[vdW-DF-cx] Cr2MoS2Se4 (P3m1) (remark: doubtful: it includes the strain energy of another functional's geometry): formation energy from the elements = -0.72 eV per atom
[PBEsol+D3] Al6Se5S (P3m1), +3% biaxial strain parallel to (0001): calculated minimum direct energy gap = 1.542 eV
[rSCAN] V2CrMn (P4/mmm): N(E) within ~0.2 eV of EF = 0.579 states/eV per atom, mean Fermi speed = 4.504 10⁵ m/s
[DFT (r2SCAN)] Sc4TiMnNi6 (P-3m1): net spin moment = 0.29 μB per atom
[DFT (r2SCAN)] ScIrCoSn (F-43m): elastic stiffness c12 = 128.2 GPa, elastic stiffness c44 = 97.45 GPa, maximum local spin moment = 1.399 μ_B, Poisson's ratio (Hill) = 0.300, polycrystalline longitudinal elastic wave velocity vl = 4.933 km/s, isotropic aggregate VS = 2.636 km/s
[vdW-DF] TiCo (Pm-3m): calculated bandgap = 0.00 eV [experiment: band gap 0 eV (a metal, no gap)]
[DFT (r2SCAN)] Ni3Pd (I4/mmm), FM state: N(E) within ~0.4 eV of EF = 1.171 states/eV per atom, near-EF spin polarization = -78.40 %, maximum local spin moment = 0.835 μ_B
[DFT-PBEsol] BaMo2O4 (I41/amd), at the lattice parameters of CaMo2O4: maximum local spin moment = 1.165 μ_B
[hybrid DFT (HSE06)] Ta2W3Nb2 (R-3m): N(E) within ~0.2 eV of EF = 0.734 states/eV per atom, arithmetic mean of the Voigt and Reuss shear moduli = 54.05 GPa, Hill Young's modulus EH = 151.1 GPa, elastic stiffness c11 = 313.5 GPa, elastic stiffness c12 = 206.8 GPa, elastic stiffness c13 = 222.2 GPa
[DFT-PBEsol] corundum-type Ga2O3, -1.2% biaxial strain parallel to (10-10): effective mass of electrons = 0.23 m0 [experiment: Ga2O3 (alpha (corundum, rhombohedral), R-3c): electron mass 0.316 m_e (film, along c, infrared ellipsometry)]
[DFT-PBEsol] cubic Ba2BiTaO6: ΔE (vs. Pmm2 phase) = -108.3 meV per atom
[DFT-PBEsol] TlNbO4 (P2/c), at the lattice parameters of InNbO4: effective mass of electrons = 0.86 m0
[rev-vdW-DF2] Ga4Se3S (Cm), +2.25% shear deformation between [010] and [100]: directional harmonic mean hole mass ⟨1/mh*⟩⁻¹ = 0.246 m0, strain energy Es = 0.363 meV per atom, shear stress τ = 0.258 GPa
[M06-SX] C6H11NO2 (Pna21), at a pressure of 6 GPa: calculated bandgap = 6.78 eV
[DFT-PBEsol] Zr4NbCN4 (R3m), +1.2% biaxial strain parallel to (0001): mean atomic volume = 11.9 Å^3/atom
[DFT (r2SCAN)] NaLaZr2O6 (C2/c): ΔE (vs. R3 phase) = 133.7 meV per atom